Computed values

When Al$_4$As$_4$SZn (R3m, no. 160) ((0001) in-plane biaxial strain of +2.4%, no out-of-plane cell relaxation) is calculated with DFT (PBEsol), the computed lowest direct band-gap energy E$_{dir}$ is 1.212 eV.
When HgGaCl4 (P-1) is calculated with PBEsol+D3(BJ), the computed lowest direct band-gap energy E$_{dir}$ is 2.964 eV.
We ran HSE06 hybrid DFT on In2Al3P5 (R3m) and found that its computed lowest direct band-gap energy E$_{dir}$ is 2.596 eV.
We ran HSE06 hybrid DFT on Al$_3$O$_7$P (R3m, no. 160) and found that its computed lowest direct band-gap energy E$_{dir}$ is 7.486 eV.
We ran HSE06 hybrid DFT on Lu2Si2O7 (C2/m) (+3% biaxial strain in the (100) plane, other dimensions held) and found that its computed lowest direct band-gap energy E$_{dir}$ is 6.295 eV. In experiments on unstrained Lu2Si2O7 (C2/m), the optical gap is 7.15 eV (10 K, exciton peak in synchrotron VUV luminescence excitation).
When PbSe$_3$Te$_2$Zn$_4$ (Cm, no. 8) is calculated with GW (G₀W₀@PBEsol), the computed lowest direct band-gap energy E$_{dir}$ is 2.286 eV.
We ran r2SCAN meta-GGA on BaN$_2$Si (I-42d, no. 122) (+0.8% (110) biaxial strain) and found that its computed lowest direct band-gap energy E$_{dir}$ is 2.936 eV. In experiments on unstrained BaN2Si (Cmce), the band gap is 4.1 eV (powder, diffuse reflectance).
We ran HSE12 on CdO$_3$Sn (P2$_1$/m, no. 11) (under uniaxial strain of -2.25% in the [010] direction, other dimensions fixed) and found that its computed lowest direct band-gap energy E$_{dir}$ is 2.968 eV. Experiment gives unstrained CdO3Sn (Pnma) a band gap of 3.0 eV (powder).